Calculated properties

Q: What does r²SCAN+rVV10 give for Na3YCl6 (R-3)?
A: The cell volume per atom is 25.9 Å³ per atom.
As measured, Na3YCl6 (P21/c) has a volume of 25.23 Å³/atom (293 K, diffraction).

Task: estimate the r²SCAN+D4 result for Li₅Ti₂(N₃)N₄ (R-3m).
Answer: cell volume per atom 9.4 Å³ per atom

Task: estimate the r²SCAN+rVV10 result for Mg₂MnAs₂ (P-3m1).
Answer: volumetric mass density 4.10 g/cm^3, E_compound − E_competing phases 105 meV/atom and cohesive energy 3.20 eV per atom

Q: What does r²SCAN give for MgAl₂ (I4/mmm)?
A: The flat-surface solar absorptance is 13 %, the quasi-static Q_LSPR (−ε1/ε2) at 633 nm is 1.48, the optical reflectance for 633 nm light is 86 %, the visible light transmittance of a film 10 nm thick is 10 %, the reflectance difference between polarizations at 633 nm is 15 points and the middle principal plasma frequency normalised by the highest is 1.